Calculated properties

SrFe5OsO11 (P-3m1) | r²SCAN+U | maximum atomic magnetic moment μ_max 3.94 μB | saturation magnetisation μ_0M_s 0.41 T
orthorhombic Y₄B (Cmcm, #63) | r²SCAN | maximum atomic magnetic moment μ_max 0.05 μB | saturation magnetisation μ_0M_s 0.00 T | magnitude of the spin polarization at the Fermi level 0.00 % | energetic preference for ferromagnetism over the lowest-lying alternative ordering -26 meV per magnetic atom
Rb2Ba3Fe4WO13 (P63mc) | r²SCANh (remark: the magnetic order is undecided) | maximum atomic magnetic moment μ_max 3.88 μB | saturation magnetisation μ_0M_s 0.00 T | energetic preference for ferromagnetism over the lowest-lying alternative ordering -343 meV per magnetic atom
V2CoRuGeAs (P21/m) | r²SCAN | maximum atomic magnetic moment μ_max 1.75 μB | saturation magnetisation μ_0M_s 0.00 T | magnitude of the spin polarization at the Fermi level 0.00 % | energetic preference for ferromagnetism over the lowest-lying alternative ordering -87 meV per magnetic atom
monoclinic MgNiFeSnSe₄ (Pc, #7) | r²SCAN+rVV10 (remark: the magnetic order is undecided) | maximum atomic magnetic moment μ_max 3.27 μB | saturation magnetisation μ_0M_s 0.00 T | magnitude of the spin polarization at the Fermi level 0.00 %
tetragonal KCuMnF₆ (P4₂/mmc, #131) | r²SCAN+U | maximum atomic magnetic moment μ_max 3.26 μB | saturation magnetisation μ_0M_s 0.28 T | energetic preference for ferromagnetism over the lowest-lying alternative ordering -90 meV per magnetic atom
Mn2O3 (R-3) | r²SCAN+U | maximum atomic magnetic moment μ_max 4.49 μB | saturation magnetisation μ_0M_s 1.72 T | energetic preference for ferromagnetism over the lowest-lying alternative ordering -3 meV per magnetic atom [experiment: Mn2O3 (Pbca): ordered moment = 3.3 μB (for Mn, 2 K, neutron powder diffraction)]
hexagonal V₂Mn₃Ge (P6₃/mmc, #194) | r²SCAN | maximum atomic magnetic moment μ_max 2.77 μB | saturation magnetisation μ_0M_s 0.51 T | magnitude of the spin polarization at the Fermi level 21 %
Ca2YP (P4/nmm) | r²SCAN+rVV10 | maximum atomic magnetic moment μ_max 0.05 μB | saturation magnetisation μ_0M_s 0.04 T | magnitude of the spin polarization at the Fermi level 15 %
SrW2Ni (P21/m) | r²SCAN (remark: the magnetic order is undecided) | maximum atomic magnetic moment μ_max 0.19 μB | saturation magnetisation μ_0M_s 0.00 T | magnitude of the spin polarization at the Fermi level 0.00 % | energetic preference for ferromagnetism over the lowest-lying alternative ordering -2 meV per magnetic atom
tetragonal MgMnSn (P4/nmm, #129) | r²SCAN | maximum atomic magnetic moment μ_max 3.88 μB | saturation magnetisation μ_0M_s 0.00 T | magnitude of the spin polarization at the Fermi level 0.00 % | energetic preference for ferromagnetism over the lowest-lying alternative ordering -34 meV per magnetic atom
monoclinic YCoHfN₃ (C2/m, #12) | r²SCAN (remark: the magnetic order is undecided) | maximum atomic magnetic moment μ_max 0.96 μB | saturation magnetisation μ_0M_s 0.17 T | magnitude of the spin polarization at the Fermi level 82 % | energetic preference for ferromagnetism over the lowest-lying alternative ordering 1 meV per magnetic atom